Computed values

crystal & space group & method & atomic volume [A^3/atom] & experiment \\
\hline
ordered GaP$_{0.6}$Sb$_{0.4}$ & Imm2, No. 44 & PET-OMat-S (machine-learned potential) & 24.2 & - \\
Ga$_{2}$B$_{2}$As$_{3}$Sb & P1, No. 1 & MACE-MPA-0 (machine-learned potential) & 19.5 & - \\
Zn$_{2}$ScAs$_{2}$ & P$\bar{3}$m1, No. 164 & r2SCAN & 18.9 & - \\
TiCoCu2 & P4/mmm & r2SCAN & 12.1 & - \\
Fe5Co3Ni2 & C2/m & EAM (force field) & 11.4 & - \\
Zr$_{2}$TaGe$_{6}$ & C222, No. 21 & r2SCAN & 17.3 & - \\
Ga$_{2}$Al$_{3}$SbP$_{4}$ & Cm, No. 8 & HSE06 & 21.9 & - \\
RhPt$_{2}$Bi$_{4}$ & C2/m, No. 12 & r2SCAN & 24.2 & - \\
CsKCa$_{2}$Sb$_{2}$ & P4mm, No. 99 & PET-OMat-S (machine-learned potential) & 42.0 & - \\
CdS & P4$_{2}$/mnm, No. 136 & Stillinger-Weber (force field) & 27.3 & CdS (F-43m): volume = 24.81 Å³/atom (diffraction) \\
NbMnRuIr & F$\bar{4}$3m, No. 216 & SevenNet-l3i5 (machine-learned potential) & 15.2 & - \\
Mn$_{2}$ZrSe$_{4}$ & P$\bar{1}$, No. 2 & PET-OMat-S (machine-learned potential) & 22.1 & - \\